- CaFe4Sb12 [Im-3]: DFT (PBEsol) volume 21.9 Å³/atom
- HfTaWN3 [No. 44]: DFT (PBEsol) volume 10.7 Å³/atom
- InAuO [No. 123]: SevenNet-0 (machine-learned potential) (remark: doubtful: it relaxed to a cell whose proportions differ from the given one's by over 8%) volume 17.6 Å³/atom
- InF3 [Pm-3m]: DFT (PBE) volume 18.4 Å³/atom [experiment: InF3 (R-3c): volume = 15.19 Å³/atom (diffraction)]
- WRuAgAl [No. 216]: PET-OMAD-S (machine-learned potential) volume 14.9 Å³/atom
- AgCuSn2 [No. 58]: WC volume 20.7 Å³/atom
- WMoAl10 [No. 149], at 16 GPa: DFT (PBE) volume 13.9 Å³/atom
- Mn6GaGe [No. 123]: DFT (PBE) volume 12.2 Å³/atom
- MgZn2O3 [No. 36], Cmc21-type order, 56% pairs of dissimilar atoms: MACE-MPA-0+D3(BJ) (machine-learned potential) volume 12.0 Å³/atom
- Nb5N6 [P63/mcm], +3.6% uniaxial strain along [11-20]: PET-OMAD-S (machine-learned potential) volume 11.1 Å³/atom [experiment: unstrained Nb5N6 (P63/mcm): volume = 11.02 Å³/atom (diffraction)]
- MgSn5O6 [Cm], at 3 GPa: r2SCAN+D3(BJ) volume 15.8 Å³/atom
- CoAgNi [P3m1]: rev-vdW-DF2 (remark: doubtful) volume 13.0 Å³/atom
- rock-salt ScN [No. 225], (001) biaxial strain, ε = +3.6%: LAK volume 12.3 Å³/atom [experiment: unstrained ScN (Fm-3m): volume = 10.94 Å³/atom (diffraction)]
- CaPtCdSn [No. 38]: MACE-MPA-0 (machine-learned potential) volume 22.8 Å³/atom
- TbNi4Si [No. 65], (001) biaxial strain, ε = +0.5%: PET-OMat-S (machine-learned potential) volume 13.7 Å³/atom
- ZrTiCu2 [No. 99], (001) biaxial strain, ε = -0.5%: EAM (force field) volume 15.3 Å³/atom
- CsRbBi2F8 [No. 10], (010) biaxial strain, ε = -0.5%: CHGNet 0.3.0 (machine-learned potential) volume 19.4 Å³/atom
- Na2Mn3Ge5O14 [No. 2]: PBE+U volume 14.0 Å³/atom
- SnSi3 [No. 42], (010) biaxial strain, ε = -1.5%: SevenNet-l3i5 (machine-learned potential) volume 24.6 Å³/atom
- BiTaSe4 [No. 65]: DFT (PBE) volume 28.8 Å³/atom
- HgZrN2 [No. 166]: LAK volume 14.2 Å³/atom
- RuNi3Si8 [No. 65], (001) biaxial strain, ε = +1%: DFT (PBEsol) volume 13.6 Å³/atom
- LaSb2AlO6 [No. 146], at 7.5 GPa: CHGNet 0.3.0 (machine-learned potential) volume 13.1 Å³/atom
- wurtzite BP [No. 186]: DFT (PBE) volume 11.8 Å³/atom [experiment: BP (F-43m): volume = 11.68 Å³/atom (diffraction)]
- corundum-type Ti2O3 [R-3c]: DFT (PBE) volume 10.5 Å³/atom [experiment: volume = 10.53 Å³/atom (diffraction)]
- Al4Te2SeS [No. 156], at 2 GPa: DFT-LDA volume 24.4 Å³/atom
- Ge2SbGaTe5 [No. 156], (0001) biaxial strain, ε = +1%: DFT-LDA volume 26.9 Å³/atom
- rock-salt LaAs [Fm-3m], at 4 GPa: DFT (r2SCAN) volume 28.3 Å³/atom [experiment: LaAs (Fm-3m) at ambient pressure: volume = 28.72 Å³/atom (diffraction)]
- Ge2Sb2SeSTe3 [No. 8], at 2 GPa: PET-MAD-S 1.6 (machine-learned potential) volume 28.1 Å³/atom
- BAlSb2 [No. 156]: DFT (PBEsol) volume 23.2 Å³/atom
- WSSe [No. 156], (0001) biaxial strain, ε = +1.6%: SevenNet-0+D3(BJ) (machine-learned potential) volume 19.2 Å³/atom
- TaSi4C3Ge2 [No. 160]: optB88-vdW volume 14.8 Å³/atom